DFT results

r²SCAN run on Zr2Co2BeSi (Pmc21) finished: formation energy = -0.53 eV/atom
PBE run on orthorhombic NaCdVO4 (Cmcm) finished: formation energy = -1.99 eV/atom
HSEsol run on 2H-lead(II) iodide (P-3m1) finished: formation energy = -0.70 eV/atom; vs measured: formation enthalpy = -175.5 kJ/mol (standard enthalpy quoted from a thermochemical table)
r2SCAN+rVV10 run on α-strontium cyanamide finished: formation energy = -1.01 eV/atom; vs measured: SrCN2 (phase not stated): formation enthalpy = -72.5 kcal/mol (298 K)
r2SCAN+rVV10 run on rhombohedral RaPdI6 (R-3) finished: formation energy = -0.82 eV/atom
LAK run on NaZnP (Pnma) finished: formation energy = -0.54 eV/atom
r²SCAN run on trigonal CaCd2P2 (P-3m1) finished: formation energy = -0.72 eV/atom
r²SCAN run on orthorhombic InAlSi2O6 (Fmm2) finished: formation energy = -2.75 eV/atom